Q: What does PBEsol give for α-NaS (space group P-62m)?
A: The average volume per atom is 21.9 A^3/atom.
Experimentally, NaS (R-3m) has a volume of 26.23 Å³/atom (diffraction).

Task: estimate the PBEsol result for monoclinic ordered Hf0.5Zr0.5O2(010) (space group P21/m) (5.4 Å thin film).
Answer: calculated electronic band gap 3.07 eV

Q: What does PET-OMat-S (machine-learned potential) give for a manganese-on-molybdenum substitution (site 1 of 2) in hexagonal MoN (space group P63/mmc) (doped at 1 in 16, biaxially strained by -0.8% in the (0001) plane)?
A: The substitution energy is 0.35 eV.

Task: estimate the PBEsol result for the (0001) surface of α-quartz SiO2 (space group P3121) (9.2 Å film).
Answer: VBM depth below vacuum 8.40 eV
As measured, SiO2 (amorphous) has an ionisation energy of 9.4 eV.

Task: estimate the PBEsol result for a neutral missing oxygen atom (4-fold site) in polar orthorhombic HfO2 (space group Pca21) (24-atom host supercell).
Answer: mean outward NN displacement Δr around the defect -0.007 Å and maximum displacement of a host atom from its unrelaxed position 0.070 Å

Task: estimate the PET-OMAD-S (machine-learned potential) result for a tin-on-titanium substitution in tetragonal Ba2TiNbO6 (space group P4/mmm) (1 out of 4).
Answer: substitution energy 4.91 eV

Task: estimate the PBE result for a neutral missing oxygen atom (4-fold site) in orthorhombic CaCu2O3 (space group Pmmn) (24-atom host supercell).
Answer: maximum displacement of a host atom from its unrelaxed position 0.297 Å

Task: estimate the PBE result for a germanium-on-gallium substitution (site 2 of 3) in monoclinic Ga5AlAs6 (space group P2) (1 out of 10).
Answer: unit-cell parameter a 5.797 Å, lattice parameter b 5.796 Å, lattice parameter c 9.128 Å, avg. dopant–NN distance (4 neighbors) 2.535 Å and ΔV_atom/V_atom 1.409 %